First-principles data

When chalcopyrite GeP2Zn (110) (I-42d) (5.8 Å film) is calculated with HSE06@PBE, the calculated band gap is 0.91 eV. Experimentally, bulk GeP2Zn (I-42d) has a band gap of 2.0 eV (single crystal, absorption edge and electroreflectance).

When P2RuW (Pmn2_1) is calculated with PET-MAD-S 1.6 (machine-learned potential), the shear modulus (Hill average) is 83.22 GPa and the Young's modulus (Hill average) is 216.6 GPa.

When the (010) surface of Ta2O5 (Cmmm) (6.5 Å film) is calculated with DFT-r2SCAN, the ionization potential is 5.88 eV.

When Cl6Rb2Sb (111) (Fm-3m) (5.8 Å film) is calculated with optB88-vdW, the density of states within about 0.2 eV of the Fermi level is 0.401 states/eV per atom.

We ran DFT-PBE on the point defect Pb(Ga) (site 1 of 3) in Al2As6Ga3In (P3m1) (1 in 12) (remark: doubtful) and found that its net spin moment of the cell is 0.407 μB and its largest spin moment on one atom is 0.040 μB.

We ran DFT-PBEsol on the (100) surface of HfNiSi2 (Pmn21) (7.7 Å film) and found that its calculated band gap is 0.00 eV.

We ran PET-OMat-S (machine-learned potential) on C4Hf2NbTa (C2/m) and found that its formation energy is -0.83 eV per atom.

We ran WC on CoMnP (Pnma) and found that its net magnetic moment is 1.00 μB per atom. As measured, CoMnP (Pnma) has a net moment of 1.01 μB/atom (from the magnetisation).

When β-N4Si3 (0001) (7.2 Å film) is calculated with RPBE+D3, the calculated smallest direct gap is 1.884 eV. When bulk N4Si3 (c (cubic), Fd-3m) is measured, the band gap is 4.8 eV.

When the (11-20) surface of InAlO3 (R3c) (10.3 Å film) is calculated with PBE+D3, the calculated band gap is 1.87 eV.

We ran PW91 on As2CoKMn (100) (I-4m2) (3.8 Å film) and found that its density of states within about 0.2 eV of the Fermi level is 0.489 states/eV per atom, its spin polarisation near the Fermi level is -53.06 % and its largest spin moment on one atom is 3.548 μB.

We ran DFT-HSE06 on the (11-20) surface of GaAlInP3 (P3m1) (9.9 Å film) and found that its calculated band gap is 1.69 eV.

We ran HSE06@PBE on thortveitite-type As2Mg2O7 and found that its calculated band gap is 5.32 eV.

When Br2Pb (R-3m) is calculated with rev-vdW-DF2, the lattice constant a is 4.434 Å, the lattice constant c is 18.94 Å, the density is 5.668 g/cm³, the mean distance to the nearest neighbour is 3.063 Å and the mean spacing of the layers is 6.315 Å. Experiment gives Br2Pb (Pnma) a density of 6.66 g/cm³.

We ran DFT-r2SCAN on the neutral point defect V(Al) (site 3 of 7) in Al7AsSb6 (R3m) (42-atom cell) and found that its mean outward shift of the defect site's first shell of neighbours is -0.176 Å and its largest shift of a host atom is 0.217 Å.

We ran DFT-r2SCAN on the neutral point defect Rh(Cu) in CuRh2Se4 (I4_1/amd) (28-atom cell) and found that its mean outward shift of the defect site's first shell of neighbours is -0.006 Å and its largest shift of a host atom is 0.021 Å.